DFT results

Crystal; Space group; Case; Functional; Remark; Result; measured
Mn2FeOs; P4/mmm, No. 123; -; DFT (r2SCAN); -; "maximum local magnetic moment 3.52 Bohr magnetons; μ_0M_s 0.67 T; absolute spin polarisation at the Fermi level 27 %; lowest energy among non-FM spin configurations, referenced to FM -153 meV per magnetic atom"; -
Co2RhSb3; P6_3/mcm, No. 193; -; r2SCAN+rVV10; -; magnetic moment per atom 0.00 μB/atom; -
Y2Fe3CoSi4; P-4m2, No. 115; -; DFT (r2SCAN); -; "rigidity modulus 82 GPa; elastic modulus 201 GPa"; -
PaNiAg4; C2, No. 5; -; DFT (r2SCAN); the magnetic order is undecided; magnetic moment per atom 0.01 μB/atom; -
ZnV3O4; Pm-3m, No. 221; -; hybrid DFT (HSE06); -; calculated bandgap 0.92 eV; -
Mn3Fe8O16; Ama2, No. 40; -; r2SCAN+U; -; "volumetric mass density 4.87 g/cm³; energy above the convex hull of competing phases 44 meV atom⁻¹"; -
RbPO3; Cmcm; (011) surface; DFT (r2SCAN); perhaps lowered by a distortion; E_surf 0.06 J/m^2; -
ZnW2O5; P2_1, No. 4; -; DFT (r2SCAN); -; volume 11.3 Å^3/atom; -
Th2Se3; P-4m2; -; DFT (r2SCAN); -; "rigidity modulus 38 GPa; elastic modulus 101 GPa"; -
ZrFeRu2B4; P-6m2; -; DFT (r2SCAN); the magnetic order is undecided; "maximum local magnetic moment 3.43 Bohr magnetons; μ_0M_s 0.64 T; absolute spin polarisation at the Fermi level 13 %; lowest energy among non-FM spin configurations, referenced to FM 0.0 meV per magnetic atom"; -
ZrFeBi; F-43m; -; DFT (PBEsol); -; "rigidity modulus 59 GPa; elastic modulus 152 GPa"; -
Ca5CAs2; R-3m, No. 166; -; DFT (r2SCAN); -; "volumetric mass density 3.14 g/cm³; energy above the convex hull of competing phases 249 meV atom⁻¹; cohesive energy (E_coh) 3.65 eV/atom"; -
CrNbF6; I4/mmm, No. 139; -; r2SCAN+U; -; volume 17.2 Å^3/atom; volume = 16.22 Å³/atom (293 K, diffraction)
V2AgAl; Pmma, No. 51; -; DFT (r2SCAN); -; "volumetric mass density 6.52 g/cm³; cohesive energy (E_coh) 4.14 eV/atom; DOS at the Fermi level 0.24 per eV per atom"; -
Ni12Al11Si; P-3m1, No. 164; -; r2SCAN+DMFT at 600 K with a fixed double counting, paramagnetic; -; "energy gap from paramagnetic DMFT 0.0 eV; DFT+DMFT mass enhancement factor 1.14; Sommerfeld constant per formula unit calculated within DMFT 23.2 mJ/(mol K²); largest DMFT instantaneous local moment m_inst along the spin quantisation axis 0.91 Bohr magnetons; maximum persistent local magnetic moment along one axis in the paramagnetic state (DMFT) 0.04 Bohr magnetons"; -
LiSc2O3; C2/m, No. 12; -; DFT (r2SCAN); -; "volumetric mass density 3.89 g/cm³; energy above the convex hull of competing phases 56 meV atom⁻¹; cohesive energy (E_coh) 6.21 eV/atom; DOS at the Fermi level 0.33 per eV per atom"; -
PbO; Ibam, No. 72; -; r2SCAN+rVV10; -; magnetic moment per atom 0.00 μB/atom; -
LaCo4Ru; P-6m2, No. 187; -; DFT (r2SCAN); -; "maximum local magnetic moment 2.03 Bohr magnetons; μ_0M_s 1.04 T; absolute spin polarisation at the Fermi level 70 %; lowest energy among non-FM spin configurations, referenced to FM 35 meV per magnetic atom"; -
KPbP; P6_3mc, No. 186; -; r2SCAN+rVV10; -; formation energy from the elements -0.39 eV/atom; -
Ti3VFe4Sb4; Pm, No. 6; -; DFT (r2SCAN); -; formation energy from the elements -0.19 eV/atom; -
FeCoSi; C2/m, No. 12; -; DFT (r2SCAN); -; volume 10.7 Å^3/atom; -
Ru2O5; C2221; -; r2SCAN+rVV10; -; "volumetric mass density 6.42 g/cm³; cohesive energy (E_coh) 5.03 eV/atom; DOS at the Fermi level 0.129 per eV per atom"; -
Cu2IrO4; P2/m, No. 10; -; DFT (r2SCAN); -; "maximum local magnetic moment 0.56 Bohr magnetons; μ_0M_s 0.00 T; absolute spin polarisation at the Fermi level 0.00 %; lowest energy among non-FM spin configurations, referenced to FM -16 meV per magnetic atom"; -
CsFeSe2; C2/c, No. 15; -; r2SCAN+rVV10; -; "maximum local magnetic moment 3.49 Bohr magnetons; μ_0M_s 0.00 T; lowest energy among non-FM spin configurations, referenced to FM -390 meV per magnetic atom"; -
PmUSn3; Pmma, No. 51; -; DFT (r2SCAN); -; volume 27.7 Å^3/atom; -
Si2BAs; C222; -; HSE06 with spin-orbit coupling; -; "Eg,dir − Eg (HSE06+SOC) 0.00 eV; HSE06 band gap reduction due to spin-orbit coupling 0.02 eV"; -
Pd2PtHg5Te; P-4m2, No. 115; -; r2SCAN+rVV10; -; "volumetric mass density 12.84 g/cm³; energy above the convex hull of competing phases 74 meV atom⁻¹; cohesive energy (E_coh) 2.52 eV/atom; DOS at the Fermi level 0.28 per eV per atom"; -
Mn2SiO4; Fddd, No. 70; gap: HSE06, wavelength: 589, thickness: 500; r2SCAN with independent particles and HSE06's gap, at long wavelengths; -; "static refractive index in the independent-particle approximation 1.85; independent-particle birefringence Δn in the long-wavelength limit 0.027"; Mn2SiO4 (tephroite, Pnma): refractive index = 1.786 (at 589 nm), size of the birefringence = 0.047 (at 589 nm)
YCo; I4_1/amd, No. 141; -; DFT (r2SCAN); -; calculated bandgap 0.00 eV; -
Sc2Te2S; Pbcn, No. 60; -; r2SCAN+rVV10; -; formation energy from the elements -1.62 eV/atom; -
ScNb2Pd; P4mm, No. 99; -; DFT (r2SCAN); -; "volumetric mass density 7.66 g/cm³; energy above the convex hull of competing phases 251 meV atom⁻¹; cohesive energy (E_coh) 5.45 eV/atom; DOS at the Fermi level 0.71 per eV per atom"; -
Sn2O; P-1, No. 2; -; the learned potential PET-MAD, at its own relaxed structure and not DFT's; -; "volume V after geometry optimisation with a machine-learned force field 24.91 Å^3/atom; MLFF-predicted E_form after MLFF relaxation -0.777 eV/atom; ML-potential decomposition energy (negative if stable, all structures relaxed with the same potential) 153 meV atom⁻¹"; -